Computed values

When CsCl-type CaHg in Pm-3m is calculated with DFT (r2SCAN), the width of the hyperbolic range of photon energy is 0.00 eV, the chroma C* is 14, the lightness L* is 85, the redness a* is 5, the yellowness b* is 13 and the least plasma energy over polarisations is 6.69 eV.
We ran optB86b-vdW on La1 P1 Ru2 Si1 in I4mm, tetragonal and found that its density is 7.72 g/cm³, its energy above competing phases is -32 meV/atom and its states at Fermi level is 0.48 per eV per atom.
We ran r2SCAN+rVV10 on Cs3 F7 Hg2 in I4/mmm, tetragonal and found that its density is 6.29 g/cm³, its energy above competing phases is -1 meV/atom and its cohesive energy is 3.21 eV/atom.
When CrIr in P4/mmm is calculated with DFT (r2SCAN), the density is 14.90 g/cm³, the energy above competing phases is 10 meV/atom, the cohesive energy is 5.55 eV/atom and the states at Fermi level is 1.31 per eV per atom.
When B1 Hg1 Na1 S3 in P-6c2, hexagonal is calculated with hybrid DFT (HSE06), the calculated band gap is 2.9 eV.
We ran PBEsol, fully quasi-harmonic on niobium(II) oxide (NbO) in Pm-3m, cubic and found that its mean linear thermal expansion at 300 K in the full quasi-harmonic approximation by PBEsol is 5.4 10⁻⁶/K. In experiments on it, the linear thermal expansion coefficient is 4.8 10⁻⁶/K (295 to 1123 K, quoted in a table).
When sodium metagermanate (Na2GeO3) in Cmc2_1, orthorhombic is calculated with hybrid DFT (HSE06), the calculated least direct gap is 5.19 eV.
We ran hybrid DFT (HSE06) on Na2SrPb in P63/mmc and found that its calculated band gap is 0.0 eV.
We ran r2SCAN+rVV10 on Au1 Cs1 P1 in Cmce, orthorhombic and found that its energy of formation is -0.6 eV/atom.
We ran hybrid DFT (HSE06) on Ba2 Bi1 La1 O6 in C2/m, monoclinic and found that its volume is 17 Å³/atom.
We ran scattering in proportion to the density of states in r2SCAN with spin-orbit coupling on Cs3VSe4 in I-43m and found that its Seebeck coefficient with 10²¹ electrons per cm³ at 600 K, with scattering in proportion to the density of states is -51 μV/K and its Seebeck coefficient with 10²¹ holes per cm³ at 600 K, with scattering in proportion to the density of states is 71 μV/K.
We ran DFT (PBE) on PdAg2Au in P4/mmm and found that its energy of formation is -0.1 eV/atom.
When Ga2 Ge1 N4 Zn1 in I-42m, tetragonal is calculated with DFT (r2SCAN), the net moment is 0.0 μB/atom.
We ran DFT (r2SCAN) on ordered Na0.5Li0.5TeO3 in R3, rhombohedral and found that its volume is 13 Å³/atom.
We ran DFT (r2SCAN) on CaNiGeH in P4/nmm and found that its volume is 15 Å³/atom. In experiments on it, the volume is 15.56 Å³/atom (diffraction).
When Bi1 Cs1 Se3 Sn1 in P3m1, trigonal is calculated with DFT (r2SCAN), the electronic permittivity is 11.00.
We ran DD-r2SCANH with spin-orbit coupling on Cd2 Ge1 Se4 in I-4, tetragonal and found that its calculated band gap is 2.1 eV.
We ran DFT (PBEsol) on Bi1 P1 Pt3 in P4mm, tetragonal and found that its density is 15.21 g/cm³ and its states at Fermi level is 0.66 per eV per atom.
We ran r2SCAN+rVV10 on As1 Te1 Y2 in R-3m, rhombohedral and found that its energy of formation is -1.8 eV/atom.
When Cs1 O6 V1 W1 in C2, monoclinic is calculated with DFT (r2SCAN), the energy of formation is -2.5 eV/atom.
When I1 La1 Pb1 Te2 in Pmm2, orthorhombic is calculated with HSE06+D3, the calculated least direct gap is 1.03 eV, the density is 6.79 g/cm³ and the energy above competing phases is 89 meV/atom.
We ran r2SCAN+rVV10 on demicheleite-(I) (bismuth thioiodide) and found that its density is 6.59 g/cm³, its energy above competing phases is -21 meV/atom and its cohesive energy is 2.86 eV/atom. Experimentally, BiSI (Pnma) has a density of 6.75 g/cm³ (paraelectric phase I, X-ray density).
When Ti3PtN in I4/mcm is calculated with r2SCAN+rVV10, the density is 8.67 g/cm³, the energy above competing phases is -45 meV/atom, the cohesive energy is 6.52 eV/atom and the states at Fermi level is 0.48 per eV per atom.
When Ca7 Mg5 O24 Te4 in R3, rhombohedral is calculated with r2SCAN, for one domain at 0 K, the size of the longitudinal piezoelectric coefficient d along c is 14.3 pC/N.
We ran DFT (r2SCAN) on magnesium tetraphosphide (MgP4) in P2_1/c, monoclinic and found that its density is 2.49 g/cm³, its energy above competing phases is -111 meV/atom and its cohesive energy is 3.45 eV/atom. In experiments on MgP4 (P21/c), the density is 2.56 g/cm³ (CdP4 type, powder, directly measured density).
When Ba2 Bi1 I1 in R-3m, rhombohedral is calculated with r2SCAN+rVV10, the density-of-states mass of the electrons is 0.98 mₑ, the electron mass in the lightest direction is 0.37 mₑ, the electron mass in the heaviest direction is 0.41 mₑ, the electrons' distance to the next band at their edge is 1.96 eV, the density-of-states mass of the holes is 3.72 mₑ and the hole mass in the lightest direction is 1.62 mₑ.
When ZnAs2O4 in P21/c is calculated with DFT (r2SCAN), the mean mass of the heavier carrier is 3.63 mₑ and the ratio of the heavier carrier's mean mass to the lighter one's is 3.38.
When matlockite (PbClF) in P4/nmm is calculated with hybrid DFT (HSE06), the calculated band gap is 4.5 eV. In the lab, PbClF (P4/nmm) shows a band gap of 5.2 eV (single crystal, reflection spectroscopy).
When Cs2GeCl2F4 in I4/mmm is calculated with r2SCAN+rVV10, the highest vibration at Γ, without the longitudinal shift is 580 cm⁻¹, the strongest Raman line between 120 and 400 cm⁻¹ is 263 cm⁻¹, the scattering efficiency of the strongest Raman line between 120 and 400 cm⁻¹ is 62.8 10⁻⁹ per cm and steradian, the scattering efficiency of all the Raman lines between 120 and 400 cm⁻¹, longitudinal ones aside is 79.6 10⁻⁹ per cm and steradian and the share of the strongest Raman line between 120 and 400 cm⁻¹ in the spectrum's area is 43 %.
When BaAu4Cd2 in I4/mmm is calculated with DFT (r2SCAN), the mean linear thermal expansion at 300 K in the full quasi-harmonic approximation by r2SCAN is 34.2 10⁻⁶/K and the share of the other modes' expansion at 300 K that stiffening modes cancel, by r2SCAN is 0.0 %.
We ran DFT (r2SCAN) on RaPaO2N in P4/mbm and found that its density is 9.45 g/cm³ and its cohesive energy is 6.58 eV/atom.
We ran r2SCAN+rVV10 on As2 Cs1 Ni1 Tl1 in Cmcm, orthorhombic and found that its energy of formation is -0.3 eV/atom.